optB88-vdW run on MoWS4 (Pmma, orthorhombic), 2D sheet, 4 layers finished: cleavage energy Ecl = 0.45 J/m2
DFT-PBEsol run on SrCdAl2Sb (P3m1) finished: mean density of states in a window of roughly ±0.4 eV centred on EF = 0.312 states/eV per atom
DFT-PBE run on SiO2 (silica) (Cc, monoclinic), (010) surface, 13.2 Å film finished: CBM depth below vacuum = 4.92 eV; vs observed: SiO2 (amorphous): electron affinity = 0.9 eV (300 K, approximate)
SevenNet-0 (machine-learned potential) run on ZnHgSeTe (P3m1, trigonal), point defect Br_{Te}, 1 in 9 finished: substitution energy E_sub = -0.81 eV
DFT (LDA) run on Nb4Ta2C3 (Cm, monoclinic), point defect Va_{Nb}⁰ (site 4 of 4), 27-atom cell finished: average outward breathing displacement of the defect's nearest neighbours = 0.086 Å, largest atomic shift in the host crystal = 0.087 Å
DFT-PBE run on TiCoPd3Si10 (Cm), neutral Si vacancy (site 5 of 10), 45-atom cell, from the pure elements finished: ΔEf = 2.00 eV
HSE06@PBE run on HgSe (P3221), Zn substituting for Hg, 1 in 12 finished: calculated largest energy gap near the Fermi level = 1.562 eV, calculated HOMO-LUMO gap = 1.562 eV; vs observed: undoped HgSe (F-43m): band gap = 0.0 eV (zero-gap material)
DFT-PBEsol run on AlGaPSb (R3m, rhombohedral), (11-20) surface, 8.2 Å film finished: CBM depth below vacuum = 4.29 eV
DFT-PBEsol run on hcp rhodium (P63/mmc, hexagonal), (10-11) surface, 12.3 Å film finished: surface formation energy = 2.53 J/m2
DFT-PBE run on Hf3Ge2 (P4/mbm, tetragonal), point defect Sn_{Ge}, 1 in 12 finished: mean density of states in a window of roughly ±0.4 eV centred on EF = 0.630 states/eV per atom
PW91 run on TiHfSi2 (Pmn21, orthorhombic), (100) surface, 5.5 Å film (remark: doubtful: it includes the strain energy of another functional's geometry) finished: surface formation energy = 1.83 J/m2
PBE+D3(BJ) run on SnMgAs2 (R3m, rhombohedral), point defect Ge_{As} (next to 3 Mg and 1 Sn), 1 in 14 finished: mean density of states in a window of roughly ±0.4 eV centred on EF = 0.222 states/eV per atom
MACE-MPA-0 (machine-learned potential) run on Pt4AlGa7 (P-43m) finished: E_f = -0.64 eV atom⁻¹
PBE+D3(BJ) run on SiGe5N8 (Pm, monoclinic), point defect Va_{N}⁰ (site 1 of 8), 28-atom cell finished: maximum local spin moment = 0.319 μ_B
DFT-PBE run on rock-salt CaTe (Fm-3m), neutral Ca vacancy, 32-atom cell, Te-rich finished: ΔEf = 1.91 eV
DFT-PBE run on Cs3Bi2Br9 (P-3m1) finished: mean atomic volume = 42.1 A^3/atom; vs observed: volume = 38.79 Å³/atom (diffraction)
DFT-HSE06 run on GaIn2Sb3 (I-4m2, tetragonal), point defect Cd_{Ga}, 1 in 5 (remark: doubtful) finished: net μ_spin per cell = 3 μ_B
r2SCAN+D3(BJ) run on GeAsSe, neutral Ge vacancy (site 1 of 2) in a sheet, 24-atom cell, from the pure elements (remark: doubtful: it includes the strain energy of another functional's geometry) finished: ΔEf = 2.65 eV
DFT-PBEsol run on Cu2SrSb2 (P4/nmm, tetragonal), (110) surface, 6.8 Å film finished: vacuum work function = 4.11 eV
DFT-HSE06 run on Si2GeSn (P-4m2, tetragonal), under +2.4% of biaxial strain in the (001) plane finished: calculated largest energy gap near the Fermi level = 0.571 eV, calculated HOMO-LUMO gap = 0.571 eV
DFT-PBE run on Al6TaTi (Cmmm, orthorhombic), point defect Va_{Al}⁰ (site 3 of 3), 32-atom cell finished: mean density of states in a window of roughly ±0.4 eV centred on EF = 0.420 states/eV per atom
PBE+D3(BJ) run on CdTeMoO6 (P-421m), Zn substituting for Cd, 1 in 4 finished: substitution energy E_sub = -0.38 eV
AM05 run on AlCuNi (Imm2, orthorhombic), (010) surface, 6.6 Å film finished: calculated band gap Eg = 0.00 eV
DFT-PBEsol run on Al4ScYN6 (Cm, monoclinic) finished: orientationally averaged effective hole mass (harmonic average) = 1.479 m₀